DFT results

W2GeSi3 [Amm2, orthorhombic] | PBE | ΔH_f -0.21 eV atom⁻¹
zinc-blende boron monophosphide [F-43m, cubic] | PBEsol | ΔH_f -0.44 eV atom⁻¹; vs expt.: formation enthalpy -115 kJ/mol (give or take 0.024, from β-rhombohedral boron and white phosphorus, at 298 K, by fluorine combustion calorimetry)
CoFe [P2_1/m, monoclinic] | PBE | ΔH_f -0.02 eV atom⁻¹
MnP-type WP [Pnma] | PBEsol | ΔH_f -0.47 eV atom⁻¹
In2AlGaO6 [R3, rhombohedral] | r2SCAN+D3(BJ) | ΔH_f -2.23 eV atom⁻¹
InGaMgO4 [R3m, rhombohedral] | PBE | ΔH_f -2.01 eV atom⁻¹
MgSn5O6 [Pmm2, orthorhombic], free-standing 2D crystal, layer count 1 | r2SCAN+D3(BJ) | ΔH_f -1.48 eV atom⁻¹
Ge2Sb4SeTe7 [Cm, monoclinic], free-standing 2D crystal, layer count 1 | SevenNet-0 (machine-learned potential) (remark: doubtful: it includes the strain energy of another functional's geometry) | ΔH_f -0.15 eV atom⁻¹
BaCuInH6 [F-43m] | MACE-MPA-0 (machine-learned potential) | ΔH_f -0.10 eV atom⁻¹
Cd2ZnSTe2 [Imm2, orthorhombic] | MACE-MPA-0 (machine-learned potential) | ΔH_f -0.51 eV atom⁻¹
W2CO [P3m1, trigonal] | PBE (remark: doubtful: it includes the strain energy of another functional's geometry) | ΔH_f -0.22 eV atom⁻¹
InAlPAs [R3m, rhombohedral] | PBEsol+D3 (remark: doubtful: it includes the strain energy of another functional's geometry) | ΔH_f -0.31 eV atom⁻¹